First-principles data

revTPSS run on benitoite (BaTiSi3O9) finished: a = 6.673 Å, cell length c = 9.856 Å; vs measured: a = 6.64, c = 9.754 Å (benitoite, low-pressure hexagonal, single crystal, 294 K, single-crystal X-ray diffraction)
HSEsol run on anhydrous lithium hydroxide in P4/nmm, no. 129 finished: a = 3.487 Å, cell length c = 4.331 Å; vs measured: a = 3.549, c = 4.334 Å (tetragonal, single crystal, single-crystal neutron diffraction)
r²SCAN+D4 run on erlichmanite (osmium(IV) sulfide) finished: a = 5.624 Å; vs measured: a = 5.62 Å (erlichmanite (pyrite type), synthetic)
vdW-DF3-opt2 run on C15 CePt2 finished: a = 7.713 Å; vs measured: a = 7.73 Å (MgCu2 type (C15), X-ray diffraction)
B3LYP run on TeCl4 in C2/c (remark: it relaxed far from the starting structure) finished: a = 25.745 Å, b-axis length = 15.360 Å, cell length c = 23.532 Å, angle β between lattice vectors a and c = 117.19 deg
PBE+U run on calcite-type FeBO3 in R-3c finished: a = 4.678 Å, cell length c = 14.742 Å; vs measured: a = 4.626, c = 14.496 Å (calcite structure)
r²SCANh run on B2 LuIr finished: a = 3.335 Å; vs measured: a = 3.33 Å (CsCl type)
HSE06+D3 run on monoclinic Li2ZrO3 in C2/c finished: a = 5.222 Å, b-axis length = 8.934 Å, cell length c = 5.293 Å, angle β between lattice vectors a and c = 110.98 deg; vs measured: a = 5.427, b = 9.031, c = 5.423 Å (powder X-ray diffraction, on the paper's own axes)
RPBE run on YAg2 in I4/mmm, no. 139 finished: a = 3.799 Å, cell length c = 9.378 Å; vs measured: a = 3.701, c = 9.201 Å (MoSi2 type)
optB88-vdW run on gamma-indium(II) selenide in R3m, no. 160 finished: a = 4.082 Å, cell length c = 25.224 Å; vs measured: a = 4.02, c = 25.05 Å (rhombohedral)
SCAN run on stannite-type CZGeSe finished: a = 5.569 Å, cell length c = 11.164 Å; vs measured: a = 5.611, c = 11.051 Å (295 K, X-ray powder diffraction)
rVV10 run on neodymium hexaboride in Pm-3m, no. 221 finished: a = 4.141 Å; vs measured: a = 4.11 Å (CaB6 type (D21))
BLYP run on Ba5(BO3)3F in Pnma finished: a = 7.826 Å, b-axis length = 15.352 Å, cell length c = 10.452 Å; vs measured: a = 7.608, b = 14.83, c = 10.287 Å (orthorhombic, Sr5(BO3)3F type, Pnma setting, X-ray diffraction, on the paper's own axes)
HSE06 run on clinopyroxene LiCrGe2O6 in P21/c, no. 14 finished: a = 9.521 Å, b-axis length = 8.747 Å, cell length c = 5.362 Å, angle β between lattice vectors a and c = 102.91 deg; vs measured: a = 9.792, b = 8.715, c = 5.335 Å (monoclinic pyroxene, low-temperature, 2 K, neutron powder diffraction, on the paper's own axes)
PBE+D3 run on ZrAu2 in I4/mmm finished: a = 3.547 Å, cell length c = 8.770 Å; vs measured: a = 3.53 Å (MoSi2 type)
MS2 run on Ba5Ta4O15 in P-3m1 finished: a = 5.783 Å, cell length c = 11.827 Å; vs measured: a = 5.776, c = 11.82 Å (5H)
LDA run on fluorite terbium(IV) oxide in Fm-3m, no. 225, 4f electrons not frozen in the core finished: a = 5.198 Å; vs measured: a = 5.213 Å (diffraction)
HSEsol run on BaNd2Ti3O10 in P21/m, no. 11 (remark: it relaxed far from the starting structure) finished: a = 7.621 Å, b-axis length = 7.536 Å, cell length c = 14.301 Å, angle β between lattice vectors a and c = 97.54 deg
HSEsol run on EuIr2Si2 in I4/mmm, no. 139 finished: a = 4.066 Å, cell length c = 10.168 Å; vs measured: a = 4.084, c = 10.111 Å (300 K, synchrotron powder diffraction)
HSE06 run on helvine (Be3Mn4Si3O12S) finished: a = 8.283 Å; vs measured: a = 8.291 Å (helvine)
PBE0 run on gamma-TiAl in P4/mmm finished: a = 2.812 Å, cell length c = 4.114 Å; vs measured: TiAl (tetragonal P4/mmm): a = 2.826, c = 4.074 Å (phase in multiphase Dy-doped Ti-Al alloy, XRD Rietveld refinement)
B3LYP run on hexagonal vanadium disilicide finished: a = 4.584 Å, cell length c = 6.349 Å; vs measured: a = 4.571, c = 6.372 Å
vdW-DF-cx run on LiNbO3-type lithium metatantalate finished: a = 5.152 Å, cell length c = 13.801 Å; vs measured: a = 5.153, c = 13.755 Å (rhombohedral)
BLYP run on Ba2V2Te2O11 in P21/m, no. 11 finished: a = 7.820 Å, b-axis length = 7.889 Å, cell length c = 9.941 Å, angle β between lattice vectors a and c = 94.28 deg